At the PET-OMat-S (machine-learned potential) level, AlPO4 (No. 62) shows an atomic volume of 10.2 Å3/atom. In experiments on AlPO4 (P3121), the volume is 12.86 Å³/atom (diffraction).
According to DFT (LDA), TaMoRu3Co3 (P4mm) has an electronic density of states near the Fermi level (within about 0.2 eV) of 0.906 states/eV per atom.
At the MACE-MPA-0 (machine-learned potential) level, Co3NiSiPb (No. 156) (uniaxially strained by -0.5% along [0001]) shows a strain energy per atom of 0.015 meV per atom and a σ_uniaxial (tensile > 0) of -0.063 GPa.
According to r²SCAN+rVV10, CuMo (No. 166) has an atomic volume of 13.7 Å3/atom.
At the DFT-PBE level, W2CoGa (Fm-3m) (on the lattice of Fe2CoGa) (remark: doubtful) shows a total magnetic moment per atom of 0.26 μB per atom.
At the DFT-PBEsol level, Co4MoTi (No. 216) shows a lattice constant a of 6.533 Å, a density ρ of 9.040 g cm⁻³ and a nearest-neighbor distance averaged over all atoms of 2.436 Å.
According to optB88-vdW, InLiPI (No. 160) has a conduction-band effective mass of 0.42 mₑ.
At the PET-OMAD-S (machine-learned potential) level, In7P2As5 (No. 160) shows an enthalpy of formation of -0.19 eV/atom.
According to RPBE, PtSi (No. 216) (under 12 GPa) (remark: without LO-TO splitting) has a top zone-centre optical mode of 396 cm^-1.
According to PBE+D3, In2B3As5 (Imm2) has an enthalpy of formation of 0.14 eV/atom.
According to PBE0@PBE, MgCdZn8O10 (P3m1) (+2% uniaxial strain along [1-100]) has a computed minimum direct band gap of 2.476 eV.
At the LAK level, AuInCl4 (C2/m) (remark: doubtful: it includes the strain energy of another functional's geometry) shows an enthalpy of formation of -1.03 eV/atom.
According to HSE06@PBE, ordered SnS1.5Se0.5 (No. 46) (under biaxial strain of +0.5% in the (001) plane) has a computed minimum direct band gap of 1.530 eV.
At the DFT (LDA) level, CdGeSb2Te5 (No. 156) (under biaxial strain of -2.25% in the (0001) plane) shows a computed bandgap of 0.00 eV.
According to DFT-r2SCAN, zinc-blende CdTe (F-43m) (+1% biaxial strain in the (111) plane) has a strain energy per atom of 1.340 meV per atom and an average in-plane stress (tensile positive) of 0.707 GPa.
At the DFT-r2SCAN level, HfGeO4 (No. 113) shows an atomic volume of 10.9 Å3/atom. Experimentally, HfGeO4 (I41/a) has a volume of 10.34 Å³/atom (diffraction).
At the DFT (LDA) level, cubic Mg2Ge shows an atomic volume of 20.9 Å3/atom.
At the PBE+D3(BJ) level, MgGePBi (R3m) shows a ⟨v_F⟩ of 7.516 10⁵ m/s.
According to DFT-PBE, SnWO5 (I4mm) has a computed minimum direct band gap of 2.006 eV.
At the DFT-PBEsol level, Ta2NbZrSi4 (No. 47) (under 6 GPa) shows a lattice constant a of 3.578 Å, a b-axis lattice constant of 4.585 Å, a unit-cell edge length c of 7.503 Å, a density ρ of 8.883 g cm⁻³, a nearest-neighbor distance averaged over all atoms of 2.581 Å and a d_min(Si–first shell) of 2.561 Å.
At the DFT-PBE level, AlH3 (No. 167) (uniaxially strained by -2% along [0001]) shows a unit-cell edge length c of 11.60 Å, a density ρ of 1.468 g cm⁻³, a nearest-neighbor distance averaged over all atoms of 1.718 Å, a d_min(Al–first shell) of 1.718 Å, a longest Al bond length in the first coordination shell of 1.718 Å and an average transverse strain of 0.616 %. In experiments on unstrained AlH3 (R-3c), the density is 1.48 g/cm³. In experiments on unstrained AlH3 (hexagonal, R-3c), c = 11.81 Å.
According to DFT-PBE, SnGeCS (No. 160) (under 8 GPa) has an atomic volume of 18.0 Å3/atom.
At the PBE+U level, Cs2Sb2Ni2O7 (No. 164) shows a lattice constant a of 5.903 Å and a unit-cell edge length c of 9.095 Å.
At the CHGNet 0.3.0+D3(BJ) (machine-learned potential) level, VTiHf2O8 (No. 8) (uniaxially strained by -1.5% along [001]) shows a strain energy per atom of 1.237 meV per atom and a σ_uniaxial (tensile > 0) of -1.918 GPa.
At the DFT-r2SCAN level, TiHf4C2N3 (No. 160) (uniaxially strained by +0.75% along [0001]) shows a lattice constant a of 3.204 Å, a unit-cell edge length c of 39.23 Å, a density ρ of 11.82 g cm⁻³, a nearest-neighbor distance averaged over all atoms of 2.242 Å, a d_min(Ti–first shell) of 2.192 Å and a longest Ti bond length in the first coordination shell of 2.223 Å.
According to HSE06@PBE, ordered Mg0.5Zn0.5S (No. 115) has a computed minimum direct band gap of 3.792 eV.
At the DFT-PBE level, CdAg4V (No. 36) shows a max. atomic spin moment m_s of 2.670 μ_B.
At the DFT (LDA) level, Al3B4N7 (No. 8) (remark: doubtful: it includes the strain energy of another functional's geometry) shows an enthalpy of formation of -1.15 eV/atom.
According to PET-OMat-S (machine-learned potential), CrVSe2 (No. 12) (uniaxially strained by -1.2% along [010]) has an atomic volume of 17.7 Å3/atom.
According to DFT-PBE, cubic ZrPbO3 (relaxed from Pm-3m) has a density ρ of 7.840 g cm⁻³, a nearest-neighbor distance averaged over all atoms of 2.267 Å, a lattice constant a of 4.186 Å and a shortest interatomic distance involving Pb of 2.960 Å. As measured, it has a density of 7.9826 g/cm³ (cubic perovskite, 520 K, X-ray density from lattice constant) and a = 4.161 Å (cubic perovskite, 520 K).
At the DFT-PBE level, FePd (Pm-3m) (remark: not the ground state) shows an atomic volume of 14.2 Å3/atom.
At the optB86b-vdW level, Ti2Sr2O5Te (No. 97) (under 2 GPa) shows a computed bandgap of 0.00 eV.